First-principles data

* thallium cadmium chloride (Imma): DD-RSH-CAM calculated largest eigenvalue gap in the neighborhood of the Fermi level 4.677 eV, calculated energy separation between the highest filled and lowest empty states 4.677 eV
* InLaF6 (Fm-3m), La_In× defect, 32 atoms/cell: HSE calculated largest eigenvalue gap in the neighborhood of the Fermi level 8.129 eV, calculated energy separation between the highest filled and lowest empty states 8.129 eV
* Al7P3AsSb3 (R3m): r2SCAN50 calculated largest eigenvalue gap in the neighborhood of the Fermi level 2.867 eV, calculated energy separation between the highest filled and lowest empty states 2.867 eV
* delafossite copper gallium oxide: evGW@r2SCAN calculated largest eigenvalue gap in the neighborhood of the Fermi level 2.778 eV, calculated energy separation between the highest filled and lowest empty states 2.778 eV [experiment: band gap = 2.55 eV (powder, optical absorption)]
* Zr2Hf2S3Se5 (P1), V_Zr× defect (next to 4 S and 2 Se), 24 atoms/cell: rVV10 (remark: doubtful: the cell, or its vacuum, may be too small for this result) calculated largest eigenvalue gap in the neighborhood of the Fermi level 0.426 eV, calculated energy separation between the highest filled and lowest empty states 0.426 eV
* Si2Se, sheet: HISS calculated largest eigenvalue gap in the neighborhood of the Fermi level 1.023 eV, calculated energy separation between the highest filled and lowest empty states 1.023 eV
* In2ScN3 (Immm), V_In× defect, 30 atoms/cell: PBE0-1/3 (remark: doubtful: the moment doesn't fit the electron count, so bands are partly filled on this k-mesh) calculated largest eigenvalue gap in the neighborhood of the Fermi level 1.088 eV, calculated energy separation between the highest filled and lowest empty states 0.000 eV, net spin magnetisation per cell 2.75 μB, largest single-site spin moment (m_max) 0.451 μB
* GaIn7P3As5 (P1): r2SCAN+D3(BJ)+SOC calculated largest eigenvalue gap in the neighborhood of the Fermi level 0.463 eV, calculated energy separation between the highest filled and lowest empty states 0.463 eV
* delafossite ScCuO2 (R-3m), Ta substituting for Sc, 1 in 7: HSE (remark: doubtful: the moment doesn't fit the electron count, so bands are partly filled on this k-mesh) calculated largest eigenvalue gap in the neighborhood of the Fermi level 2.206 eV, calculated energy separation between the highest filled and lowest empty states 0.000 eV, net spin magnetisation per cell 1.25 μB, largest single-site spin moment (m_max) 0.833 μB [experiment: undoped ScCuO2 (3-layer polytype, R-3m): optical gap = 3.88 eV (powder, UV-vis absorption spectra)]
* In2ScYN4 (P2/m): DFT-LDA calculated largest eigenvalue gap in the neighborhood of the Fermi level 1.674 eV, calculated energy separation between the highest filled and lowest empty states 1.674 eV
* Bi2CaO6 (P42/mnm): HISS calculated largest eigenvalue gap in the neighborhood of the Fermi level 1.605 eV, calculated energy separation between the highest filled and lowest empty states 1.605 eV
* PH4I (P4/nmm), Sb substituting for P, 1 in 8: SCAN+rVV10 calculated largest eigenvalue gap in the neighborhood of the Fermi level 4.137 eV, calculated energy separation between the highest filled and lowest empty states 4.137 eV
* AlGaIn6P8 (R3m), V_In× defect (site 2 of 6), 48 atoms/cell: HSE (remark: doubtful: the run may have ended in a false, metastable or unconverged electronic or spin state) calculated largest eigenvalue gap in the neighborhood of the Fermi level 0.637 eV, calculated energy separation between the highest filled and lowest empty states 0.000 eV
* SnSb2Te4 (R-3m), Co substituting for Sb, 1 in 8: HISS calculated largest eigenvalue gap in the neighborhood of the Fermi level 0.605 eV, calculated energy separation between the highest filled and lowest empty states 0.605 eV
* HgCd2S2Se (I-4m2): PBEsol0 calculated largest eigenvalue gap in the neighborhood of the Fermi level 1.942 eV, calculated energy separation between the highest filled and lowest empty states 1.942 eV
* Ga3In2P2Sb3 (Cm), Sn_In defect (next to 2 P and 2 Sb), site fraction 1/6: HSE calculated largest eigenvalue gap in the neighborhood of the Fermi level 0.407 eV, calculated energy separation between the highest filled and lowest empty states 0.000 eV
* sulphur (P32), Be_S defect (site 1 of 2), site fraction 1/27: DD-RSH-CAM calculated largest eigenvalue gap in the neighborhood of the Fermi level 3.253 eV, calculated energy separation between the highest filled and lowest empty states 3.253 eV [experiment: undoped S (Fddd): band gap = 2.5 eV]
* Cd3ZnS4 (Amm2), neutral Zn interstitial, 32-atom cell: r²SCAN (remark: doubtful) calculated largest eigenvalue gap in the neighborhood of the Fermi level 0.764 eV
* AlGaTe2 (P-6m2): MN15 calculated largest eigenvalue gap in the neighborhood of the Fermi level 2.376 eV, calculated energy separation between the highest filled and lowest empty states 2.376 eV
* Ba4B2N4O (Cmce), Sr substituting for Ba (10-fold site), 1 in 16: GGA-PBEsol calculated largest eigenvalue gap in the neighborhood of the Fermi level 2.841 eV, calculated energy separation between the highest filled and lowest empty states 2.841 eV
* PbC2N2S2 (C2/c), N_S× defect, 28 atoms/cell: GGA-PBEsol calculated largest eigenvalue gap in the neighborhood of the Fermi level 2.258 eV, calculated energy separation between the highest filled and lowest empty states 0.198 eV
* Cd2Pb3S5 (C2/m), Cd_Pb× defect (site 2 of 2), 30 atoms/cell: TPSSh calculated largest eigenvalue gap in the neighborhood of the Fermi level 1.848 eV, calculated energy separation between the highest filled and lowest empty states 1.848 eV
* Cd2MgSSe2 (Immm): r2SCAN+D4 calculated largest eigenvalue gap in the neighborhood of the Fermi level 0.706 eV, calculated energy separation between the highest filled and lowest empty states 0.706 eV
* Ga4Se3S (P-6m2), V_Se× defect (site 1 of 3), 48 atoms/cell: rVV10 calculated largest eigenvalue gap in the neighborhood of the Fermi level 0.366 eV, calculated energy separation between the highest filled and lowest empty states 0.366 eV